Calculated properties

At the r2SCAN meta-GGA level, Al3B3N3P2As (P1, No. 1) shows a formation energy from the elements of -0.50 eV/atom.

According to DFT-LDA, Hf5Al (P-62m) (remark: doubtful: it includes the strain energy of another functional's geometry) has a formation energy from the elements of -0.10 eV/atom.

At the DFT (PBEsol) level, Bi3Co2MnS6 (C2/m, No. 12) shows a formation energy from the elements of -0.43 eV/atom.

At the DFT (PBEsol) level, Al3CuNiPdY3 (P-6, No. 174) shows a formation energy from the elements of -0.66 eV/atom.

According to rev-vdW-DF2, PbSrNBr (R3m) has a formation energy from the elements of -0.98 eV/atom.

At the r2SCAN meta-GGA level, CaMgAg3AuIn2 (R-3m) (remark: doubtful: it includes the strain energy of another functional's geometry) shows a formation energy from the elements of -0.30 eV/atom.

According to RPA@r2SCAN, NbGeO4 (Cmmm) has a formation energy from the elements of -2.24 eV/atom.

According to SevenNet-0 (machine-learned potential), AgF2H (R-3m) has a formation energy from the elements of -1.30 eV/atom.

At the HSE06 hybrid DFT level, IrGa (P63/mmc) shows a formation energy from the elements of -0.29 eV/atom. Measurements on IrGa (Pm-3m) find a formation enthalpy of -86.6 kJ/mol (298 K, direct synthesis calorimetry).

At the HSE06 hybrid DFT level, Nb15Co (Cmmm) (remark: doubtful: it includes the strain energy of another functional's geometry) shows a formation energy from the elements of 0.05 eV/atom.

According to r2SCAN meta-GGA, VSrB4 (P6/mmm, No. 191) has a formation energy from the elements of -0.35 eV/atom.

According to PET-OMat-S (machine-learned potential), PdNiZr4Ge2Si2 (Cm, No. 8) has a formation energy from the elements of -0.88 eV/atom.

According to r2SCAN meta-GGA, Cs2SbF6 (Fm-3m) has a formation energy from the elements of -2.74 eV/atom.

At the MS-PBEl level, SrAg2GeSi (I4mm) shows a formation energy from the elements of -0.32 eV/atom.

According to DFT (PBEsol), PdHf3O (Cmcm, No. 63) has a formation energy from the elements of -1.39 eV/atom.

At the DFT-LDA level, SnCuAu2 (P4/mmm, No. 123) shows a formation energy from the elements of -0.01 eV/atom.

At the DFT-LDA level, CdZnCu4O8 (F-43m, No. 216) (remark: doubtful) shows a formation energy from the elements of -0.85 eV/atom.

According to r2SCAN-L, CrV2S4Se2 (P3m1, No. 156) (remark: doubtful: it includes the strain energy of another functional's geometry) has a formation energy from the elements of -0.83 eV/atom.

According to HSE06 hybrid DFT, Sc2Se2Te (Immm, No. 71) has a formation energy from the elements of -1.77 eV/atom.

According to DFT (PBEsol), Al7Cu2Nb2Ta (Cm, No. 8) has a formation energy from the elements of -0.23 eV/atom.

According to LAK, NbMnSr2O6 (I4/m, No. 87) (remark: doubtful: it includes the strain energy of another functional's geometry) has a formation energy from the elements of -2.97 eV/atom.

At the DFT-LDA level, SrSiF6 (R-3) shows a formation energy from the elements of -3.95 eV/atom.

At the DFT (PBEsol) level, Ag3Pt5 (R-3m, No. 166) shows a formation energy from the elements of -0.02 eV/atom.

At the RPA@r2SCAN level, OsTaTi2 (P4/mmm, No. 123) shows a formation energy from the elements of -0.30 eV/atom.

According to DFT (PBEsol), BiNa2Tl (Pmmn, No. 59) has a formation energy from the elements of -0.29 eV/atom.

At the RPA@PBEsol level, LiRu2Mn (Fm-3m, No. 225) (remark: not the ground state; doubtful: it includes the strain energy of another functional's geometry) shows a formation energy from the elements of 0.21 eV/atom.

At the rVV10 level, Zn2CuPdBa4 (P-6m2, No. 187) shows a formation energy from the elements of -0.32 eV/atom.

According to r2SCAN meta-GGA, CrV4Si3 (I4/mcm, No. 140) has a formation energy from the elements of -0.54 eV/atom.

According to MACE-MPA-0 (machine-learned potential), CrMn2Se6 (C2/m, No. 12) (remark: doubtful: it includes the strain energy of another functional's geometry) has a formation energy from the elements of -0.47 eV/atom.

At the HSE06 hybrid DFT level, Sn4CuAgNi2 (P-3m1, No. 164) shows a formation energy from the elements of -0.13 eV/atom.

At the AM05 level, BaSe2S (P-421m, No. 113) (remark: doubtful: it includes the strain energy of another functional's geometry) shows a formation energy from the elements of -1.01 eV/atom.

According to PET-OMat-S (machine-learned potential), Ni9InSn2 (P4/mmm) has a formation energy from the elements of -0.14 eV/atom.